Computed values

BaMoO3 (Pm-3m), at 20 GPa; LAK; density of states within about 0.2 eV of the Fermi energy 0.357 states/eV per atom
TaWMoN3 (P3m1, #156), +2% biaxial strain parallel to (0001); DFT (PBEsol); density of states within about 0.2 eV of the Fermi energy 0.488 states/eV per atom
ZrRuC (P-62m, #189), -1.2% biaxial strain parallel to (11-20); DFT (r2SCAN); density of states within about 0.2 eV of the Fermi energy 0.486 states/eV per atom
MnFe3Pd2Pt2 (P4mm), on the lattice of MnFe3Pd2Ni2; DFT (PBE); density of states within about 0.2 eV of the Fermi energy 0.673 states/eV per atom; spin polarisation near the Fermi level -35.94 %; largest atomic spin magnetic moment 3.533 μB
NiRh2 (I4/mmm, #139), at the lattice parameters of NiCu2; LAK; density of states within about 0.2 eV of the Fermi energy 1.248 states/eV per atom; mean Fermi velocity ⟨vF⟩ 4.517 10⁵ m/s
TiTaAlC (P-6m2), at 8 GPa; LAK; density of states within about 0.2 eV of the Fermi energy 0.303 states/eV per atom
LiLaZn4Ge4 (P4mm), -3% uniaxial strain along [110]; RPBE; density of states within about 0.2 eV of the Fermi energy 0.181 states/eV per atom
Ge3Pb3C2 (R3m); DFT (PBE); density of states within about 0.2 eV of the Fermi energy 0.258 states/eV per atom
ZrHfGeN (R3m, #160), +3% uniaxial deformation along [0001], cell otherwise fixed; DFT (PBEsol); density of states within about 0.2 eV of the Fermi energy 0.406 states/eV per atom; mean Fermi velocity ⟨vF⟩ 6.215 10⁵ m/s; uniaxial tensile stress (negative in compression) 6.538 GPa
Nb2V2WMo (C2/m, #12); DFT (LDA); density of states within about 0.2 eV of the Fermi energy 0.507 states/eV per atom
NiRu (P4/mmm, #123), at the lattice parameters of NiFe; DFT (PBEsol); density of states within about 0.2 eV of the Fermi energy 1.127 states/eV per atom; mean Fermi velocity ⟨vF⟩ 4.365 10⁵ m/s; largest atomic spin magnetic moment 0.000 μB
titanium monosilicide (TiSi) (Cmmm, #65), -0.8% biaxial strain parallel to (010); DFT (PBE); density of states within about 0.2 eV of the Fermi energy 0.578 states/eV per atom; strain energy 1.215 meV/atom; average in-plane stress (tensile positive) -1.593 GPa
TiNiGePb (Pmn2_1, #31); optB88-vdW; density of states within about 0.2 eV of the Fermi energy 0.410 states/eV per atom
La2TiMnS6 (Fm-3m, #225); DFT (LDA); density of states within about 0.2 eV of the Fermi energy 0.500 states/eV per atom; spin polarisation near the Fermi level -24.18 %; largest atomic spin magnetic moment 2.012 μB
HfZrCN (P4/mmm, #123); BLYP; density of states within about 0.2 eV of the Fermi energy 0.251 states/eV per atom; mean Fermi velocity ⟨vF⟩ 8.155 10⁵ m/s
Ru2Si (P6_3/mmc, #194), P = 6 GPa; DFT (r2SCAN); density of states within about 0.2 eV of the Fermi energy 1.237 states/eV per atom
WIrO6 (P4/mmm, #123); AM05 (remark: doubtful: the pseudopotential, basis or grid may have caused an error); density of states within about 0.2 eV of the Fermi energy 0.661 states/eV per atom
BeAg2SiC2 (P-6m2); r2SCAN+rVV10; density of states within about 0.2 eV of the Fermi energy 0.250 states/eV per atom
MoSi3C4 (P3m1, #156); DFT (PBE); density of states within about 0.2 eV of the Fermi energy 0.174 states/eV per atom
InGaSb2N4 (R3m, #160); r2SCAN+rVV10; density of states within about 0.2 eV of the Fermi energy 0.164 states/eV per atom
HfVSi4 (Amm2); SCAN; density of states within about 0.2 eV of the Fermi energy 0.551 states/eV per atom
Ni8CN (P4/mmm, #123), FM spin arrangement; DFT (PBEsol); density of states within about 0.2 eV of the Fermi energy 1.555 states/eV per atom; spin polarisation near the Fermi level -49.00 %; largest atomic spin magnetic moment 0.682 μB
Mn2ZnAl (P4/mmm, #123), [001] axis strained uniaxially by +1.6%; DFT (PBEsol); density of states within about 0.2 eV of the Fermi energy 0.686 states/eV per atom; mean Fermi velocity ⟨vF⟩ 3.768 10⁵ m/s; spin polarisation near the Fermi level -44.72 %; largest atomic spin magnetic moment 2.468 μB; strain energy 0.906 meV/atom; uniaxial tensile stress (negative in compression) 1.685 GPa
PtNiCu2 (C2/m, #12); DFT (PBE); density of states within about 0.2 eV of the Fermi energy 0.604 states/eV per atom; mean Fermi velocity ⟨vF⟩ 4.627 10⁵ m/s
Ti2CN (Pmmn, #59); SCAN; density of states within about 0.2 eV of the Fermi energy 0.273 states/eV per atom
RuFeAl2 (P4/mmm, #123); DFT (LDA); density of states within about 0.2 eV of the Fermi energy 0.992 states/eV per atom; mean Fermi velocity ⟨vF⟩ 3.488 10⁵ m/s; spin polarisation near the Fermi level -38.39 %; largest atomic spin magnetic moment 0.731 μB
Au (Fm-3m); PBE+SOC; density of states within about 0.2 eV of the Fermi energy 0.313 states/eV per atom; mean Fermi velocity ⟨vF⟩ 12.43 10⁵ m/s
TiNbN2 (P-6m2, #187), [0001] axis strained uniaxially by +2%; DFT (LDA); density of states within about 0.2 eV of the Fermi energy 0.436 states/eV per atom; mean Fermi velocity ⟨vF⟩ 3.691 10⁵ m/s
Sn2GeSi (Pmm2), +1.5% biaxial strain in the (001) plane; r2SCAN+D3(BJ) (remark: doubtful); density of states within about 0.2 eV of the Fermi energy 0.036 states/eV per atom
Mn3Ga (Fm-3m, #225), at the lattice parameters of Mn3Si; DFT (r2SCAN); density of states within about 0.2 eV of the Fermi energy 0.713 states/eV per atom; mean Fermi velocity ⟨vF⟩ 1.908 10⁵ m/s; spin polarisation near the Fermi level 56.12 %; largest atomic spin magnetic moment 2.752 μB [expt.: unstrained Mn3Ga (I4/mmm): ordered moment = 3 μB (powder, for Mn, neutron diffraction)]
CePdGa6 (P4/mmm, #123); DFT (r2SCAN) (remark: doubtful: the average over energy may be far from the value at the Fermi level itself, and can even change the other way); density of states within about 0.2 eV of the Fermi energy 0.689 states/eV per atom
PdNi3Ge4 (Pm); DFT (LDA); density of states within about 0.2 eV of the Fermi energy 0.326 states/eV per atom